PET-OMAD-S (machine-learned potential) predicts that KGeH$_3$ (space group #11) has a softest optical mode frequency at q = 0 (negative if unstable) of 58.03 1/cm.
LDA gives Sr$_2$SbBr (space group #141) (remark: doubtful: it includes the strain energy of another functional's geometry) a ΔE$_f$ of -1.61 eV atom⁻¹.
When undoped YTaO4 (P2/c) is measured, the band gap is 5.1 eV (powder, absorption edge and luminescence excitation). HSE gives Bi substituting for Ta in M'-YTaO4 (space group P2/c) (1 in 4) a theoretical widest DOS gap near the Fermi level E$_F$ of 4.066 eV and a theoretical energy gap between occupied and unoccupied states of 4.066 eV.
BEEF-vdW predicts that a strontium-on-lanthanum substitution in NiRu$_3$La$_2$ (space group #166) (1 in 8) (remark: doubtful: it includes the strain energy of another functional's geometry) has a substitution energy E$_{sub}$ of 1.26 eV.
mBEEF predicts that a neutral missing iron atom in Fe$_3$Mg$_2$P (space group #166) (24-atom cell) (remark: not the ground state) has a near-Fermi-level density of states (DOS, window half-width ≈ 0.4 eV) of 0.601 states/eV per atom, a spin polarization near the Fermi level of -34.15 %, a total spin moment m$_s$ of the cell of 23.38 μ_B and a max. atomic spin moment m$_s$ of 2.326 μ_B.
HSE predicts that the (001) Ba$_5$Sb$_4$ surface (space group #64) (18.0 Å film) has a theoretical VBM–CBM gap of 1.10 eV.
LDA predicts that IrCs$_3$H$_6$ (space group #225) has an effective mass of electrons of 0.50 mₑ.
MS1 gives the (10-10) surface of ZrPdSi (space group P-62m) (22.8 Å film) (remark: doubtful: it includes the strain energy of another functional's geometry) an E$_{surf}$ of 2.33 J m⁻².